{"formula": "Bi2RuFeO6", "sg": "R3", "xc": "PET-OMat-S (machine-learned potential)", "remark": "without LO-TO splitting", "highest zone-center phonon [cm-1]": 609}
{"formula": "CaLiSi", "sg": "P4/nmm", "xc": "PBEsol", "volume [Å³/atom]": 21.5}
{"formula": "ordered WSe1.5Te0.5", "sg": "Imm2", "case": "-0.5% biaxial strain in the (010) plane", "xc": "PBE+D3(BJ)", "longest distance from Se to its first shell of neighbours [Å]": 2.545, "strain normal to the (010) plane [%]": 0.222}
{"formula": "ordered Sn1.5Ge0.5SiN4", "sg": "Pm", "case": "-1% biaxial strain in the (100) plane", "xc": "HSE06@PBE", "theoretical band gap [eV]": 2.31}
{"formula": "SnC5Si2", "sg": "P3m1", "xc": "PBE", "remark": "without LO-TO splitting", "highest zone-center phonon [cm-1]": 967}
{"formula": "MgCd2ZnTe4", "sg": "Pm", "xc": "PBE0@PBE", "theoretical band gap [eV]": 2.46}
{"formula": "C15 LaPt2", "xc": "r2SCAN", "volume [Å³/atom]": 19.9, "measured": "volume = 19.58 Å³/atom (diffraction)"}
{"formula": "MoO3 (molybdic oxide)", "case": "two-dimensional (2D) nanosheet, +0.75% biaxial strain in its plane", "xc": "LDA", "hole mass (harmonic mean over directions) [m_e]": 1.193}
{"formula": "ordered ZnS0.6Te0.4", "sg": "R3m", "xc": "r2SCAN", "lowest optical phonon at the zone centre (negative if imaginary) [cm⁻¹]": 33.79}
{"formula": "Ca2Cr2O5", "sg": "Pbam", "xc": "PBEsol", "remark": "not the ground state", "magnetic moment [μB/atom]": 0.66}
{"formula": "ordered Sn0.5Ge0.5S", "sg": "P4/nmm", "xc": "r2SCAN", "hole mass (harmonic mean over directions) [m_e]": 0.419}
{"formula": "ZnSn3O4", "case": "two-dimensional (2D) nanosheet", "xc": "PW91", "remark": "doubtful", "electron affinity [eV]": 2.77}
{"formula": "CoIr", "sg": "P4/nmm", "case": "P4/nmm order with 17% unlike pairs", "xc": "r2SCAN", "magnetic moment [μB/atom]": 1.05}
{"formula": "TaNbO4", "sg": "P-421m", "xc": "MACE-MPA-0 (machine-learned potential)", "formation energy [eV/atom]": -2.70}
{"formula": "Cs2SiF6 (caesium hexafluorosilicate)", "sg": "Fm-3m", "case": "+2% uniaxial strain along [111], other dimensions held", "xc": "LDA", "energy relative to the unstrained cell [meV/atom]": 0.953, "uniaxial stress, positive in tension [GPa]": 0.769}
{"formula": "CoFe", "sg": "Cmmm", "xc": "rSCAN", "magnetic moment [μB/atom]": 2.31, "measured": "CoFe (Pm-3m): saturation moment per atom = 2.42 μB (ordered alloy)"}
{"formula": "CdMnS2", "sg": "C2/m", "xc": "PBE", "electron effective mass [m_e]": 0.47}
{"formula": "diamond (carbon)", "case": "+1% biaxial strain in the (001) plane", "xc": "AIREBO (force field)", "lowest optical phonon at the zone centre (negative if imaginary) [cm⁻¹]": 1575}
{"formula": "orthorhombic germanium monosulfide", "sg": "Pnma", "case": "+2% uniaxial strain along [001], other dimensions held", "xc": "GW (G0W0 from PBE)", "theoretical smallest direct gap [eV]": 1.674, "measured": "unstrained GeS (Pnma): smallest direct gap = 1.6 eV (single crystal, room-temperature absorption)"}
{"formula": "TiSn2S3Se3", "case": "two-dimensional (2D) nanosheet", "xc": "SCAN", "remark": "doubtful: it includes the strain energy of another functional's geometry", "formation energy [eV/atom]": -0.66}
{"formula": "Ca4PTaS8", "sg": "C2/m", "xc": "SevenNet-l3i5 (machine-learned potential)", "bulk modulus [GPa]": 53}
{"formula": "CdCr4O7", "sg": "C2/c", "xc": "PBE+U", "largest spin moment on one atom [μB]": 2.970}
{"formula": "HfTaWC", "sg": "P-6m2", "xc": "PW91", "formation energy [eV/atom]": -0.20}
{"formula": "ordered Si0.5Ge0.5", "sg": "Cm", "case": "at 1 GPa", "xc": "PBE", "lattice constant a [Å]": 14.21, "lattice constant b [Å]": 3.962, "lattice constant c [Å]": 6.493, "density [g/cm³]": 3.690, "mean distance to the nearest neighbour [Å]": 2.393, "shortest distance from Ge to its first shell of neighbours [Å]": 2.379}